| Compound | Space group | Case | Method | Remark | Result | experimental value |
|---|---|---|---|---|---|---|
| Ca3PbF8 | P4/mmm | neutral calcium monovacancy (site 2 of 2), 24 atoms per supercell, pure elements as reference | SevenNet-l3i5 (machine-learned potential) | - | defect formation energy 10.98 eV | - |
| Co3Pd2 | I4/mmm | (110) surface, 5.5 Å film | PBE | doubtful: it includes the strain energy of another functional's geometry | surface formation energy 2.00 J/m² | - |
| Ru5GeSi4 | R-3m | Al substituting for Si (8-fold site), 8.33% Al | PBEsol | - | unit-cell parameter a 4.142 angstrom; unit-cell parameter c 25.43 angstrom; mean dopant-site bond length (CN = 8) 2.562 angstrom; volume change per atom 0.138 % | - |
| NaCl-type sodium hydride | - | (110) surface plane, 5.1 Å thick layer | PBE | - | electron affinity (EA) 1.63 eV | - |
| 3R-tungsten disulphide | R3m | - | PBE+D3(BJ) | - | mean electronic dielectric constant ε∞ 11.78; mean long-wavelength refractive index 3.433 | electronic permittivity = 19 (3R, in the basal plane, 298 K, derived from reflectance at 0.83 um); WS2 (layered, uniaxial, P63/mmc): refractive index = 2.44 (at 1550 nm, along c, spectroscopic ellipsometry) |
| MgCdZnO3 | Cm | - | PBEsol | - | unit-cell parameter a 11.08 angstrom; b lattice parameter 3.317 angstrom; unit-cell parameter c 4.714 angstrom; theoretical density 5.293 g/cm3; mean nearest-neighbor separation 2.003 angstrom; angle β between the conventional lattice vectors a and c 115.1 degrees | - |
| Cr5Te5S3 | Cm | - | PBE | doubtful: it includes the strain energy of another functional's geometry | formation energy from the elements -0.35 eV atom⁻¹ | - |
| Li3Ga2 | R-3m | - | PBEsol | - | formation energy from the elements -0.32 eV atom⁻¹ | - |